Simulation summary

[r2SCAN+rVV10] Sn3Se4TeS in Cm, on the lattice of Pt3Se4TeS (remark: without LO-TO splitting): highest Γ-point phonon frequency = 303 1/cm
[PET-OMAD-S (machine-learned potential)] InAlBSb₃ in Pmn2₁, orthorhombic: formation energy per atom = 0.18 eV per atom
[r2SCAN] Cd₃S₂Se in Imm2, orthorhombic: calculated band gap = 1.31 eV
[r2SCAN] Al₅NAs₂PSb in Cm, monoclinic: frequency of the highest optical mode at Γ in the computed cell = 667.2 1/cm, E_mix (ref. Al₅NAs₃Sb and Al₅NP₃Sb, both Cm) = -1.576 meV/atom
[r2SCAN+rVV10] ordered Ti₀.₅Hf₀.₅S₀.₅Se₁.₅ in P3m1, trigonal, pressure: 1.5 GPa: V/N = 22.1 A^3/atom
[r2SCAN] Hf₂SnN MAX phase: DOS near E_F (about ±0.2 eV) = 0.376 states/eV per atom
[HSE06] ordered LaAl₀.₅Ga₀.₅ in Amm2, orthorhombic (remark: without LO-TO splitting): highest Γ-point phonon frequency = 272 1/cm
[PET-MAD-S 1.6 (machine-learned potential)] Hg₇S₅Te₂ in R3m, rhombohedral: G_H = 13.56 GPa, aggregate Young's modulus Y (VRH) = 37.16 GPa, elastic constant C11 = 71.36 GPa, elastic constant C12 = 37.53 GPa, elastic constant C13 = 33.07 GPa, elastic constant C33 = 78.32 GPa
[LDA] PbZn₃TeSSe₂ in Cm, monoclinic: frequency of the highest optical mode at Γ in the computed cell = 298.7 1/cm
[HSE06] In₂Ga₄NP₄As in P1, triclinic, (100) biaxial strain, ε = +0.5%: calculated lowest direct band-gap energy E_dir = 1.008 eV, energy difference ΔE with respect to the unstrained lattice = 0.510 meV/atom, average in-plane stress (tensile positive) = 0.790 GPa
[MACE-MPA-0 (machine-learned potential)] ScAgZnAl in F4̄3m, cubic, (001) biaxial strain, ε = +1%: minimum optical phonon frequency ω_min at the Γ point (imaginary modes negative) = 111.9 1/cm
[r2SCAN] post-perovskite MgGeO3 in Cmcm, +1% biaxial strain in the (100) plane: V/N = 9.3 A^3/atom; vs experimental value: unstrained MgGeO3 (C2/c): volume 10.88 Å³/atom (293 K, diffraction)
[LAK] LaAgCuAl₃ in P6̄m2, hexagonal, fixed LaAgCuZn₃ cell: DOS near E_F (about ±0.2 eV) = 0.239 states/eV per atom
[r2SCAN] La2Pt4ZnAg3 in C222, +1% biaxial strain in the (100) plane: V/N = 20.7 A^3/atom
[r2SCAN] SrPdRhGe2 in I-4m2, on the lattice of CaPdRhGe2: ρ_0 × λ (∥ c) = 16.55 10⁻¹⁶ Ω m²
[SevenNet-0 (machine-learned potential)] Pd2PtCu in P4/mmm: V/N = 14.6 A^3/atom
[PBEsol] Mg2Hg4SeS5 in Cm (remark: doubtful): average high-frequency dielectric constant = 7.660, n_∞ (orientational average) = 2.768
[PET-OMAD-S (machine-learned potential)] ordered PbSnSeTe₀.₅S₀.₅ in Cm, monoclinic, +1.6% strain applied along the [010] axis: minimum optical phonon frequency ω_min at the Γ point (imaginary modes negative) = 16.13 1/cm
[HISS] SrPdAl3 in I4mm (remark: without LO-TO splitting): highest Γ-point phonon frequency = 289 1/cm
[r2SCAN] Ni₅Ge in C2/m, monoclinic (remark: without LO-TO splitting): highest Γ-point phonon frequency = 292 1/cm
[SevenNet-0 (machine-learned potential)] La4P3Se in I4/mmm: G_H = 30.97 GPa, aggregate Young's modulus Y (VRH) = 80.93 GPa, elastic constant C11 = 136.1 GPa, elastic constant C12 = 35.13 GPa, elastic constant C13 = 36.20 GPa, elastic constant C33 = 140.4 GPa
[r2SCAN+D3(BJ)-ATM] BaTlO₆I in P312, trigonal: V/N = 16.6 A^3/atom
[SevenNet-0 (machine-learned potential)] AgHg₂GaO₄ in I4̄2m, tetragonal (remark: without LO-TO splitting): highest Γ-point phonon frequency = 562 1/cm
[PBEsol] ordered VNi₂Al₁.₅Ga₁.₅ in I4/mmm, tetragonal: bulk modulus B_0 = 170 GPa